First-principles data

crystal	space group	system	expt.	functional	volume [A^3/atom]
bronze-phase TiO2	-	-0.75% biaxial strain in the (100) plane	unstrained TiO2 (P42/mnm): volume 10.39 Å³/atom (300 K, diffraction)	GFN1-xTB (tight binding)	10.5
hcp Cu	-	at 9 GPa	Cu (Fm-3m) at ambient pressure: volume 11.81 Å³/atom (diffraction)	EAM (force field)	11.4
Al5 In1 Sb6	No. 8	-	-	GGA-PBE	31.2
B1 In1 N2	No. 160	-	-	GGA-PBEsol	10.4
Ge1 O6 Pb1 Ti2	No. 123	-	-	PET-OMAD-S (machine-learned potential)	11.7
Nd2CuO4	I4/mmm	+3% uniaxial strain along [100]	unstrained Nd2CuO4 (I4/mmm): volume 13.53 Å³/atom (diffraction)	GGA-PBEsol	12.9
indite (FeIn2S4)	-	-	-	GGA-PBEsol	20.7
Bi1 Ge2 Sb1 Te5	No. 1	-	-	GGA-PBEsol	30.8
Ge3 Pt8 Si5	No. 6	-	-	r²SCAN	15.6
Cu1 O4 Sn2 Zn1	No. 99	at 1 GPa	-	PBE+D3(BJ)	14.1
Bi2 Pb1 Zn1	No. 123	-	-	DFT-LDA	26.2
Ag1 Cr1 F6 Rb2	No. 225	-3% uniaxial strain along [110]	-	GGA-PBE	16.7
I1 Sc1 Se2 Sn1	No. 119	+2% uniaxial strain along [001]	-	revPBE	35.6
WSSe	P-6m2	P-6m2 order with 0% unlike pairs	-	GFN1-xTB (tight binding)	17.9
Cu1 S2 Sb1	No. 62	-0.5% uniaxial strain along [001]	unstrained Cu1 S2 Sb1 (Pnma): volume 20.69 Å³/atom (diffraction)	RPBE	22.2
Co1 F3 K1	No. 123	-	Co1 F3 K1 (Pm-3m): volume 13.49 Å³/atom (diffraction)	PET-OMat-S (machine-learned potential)	14.0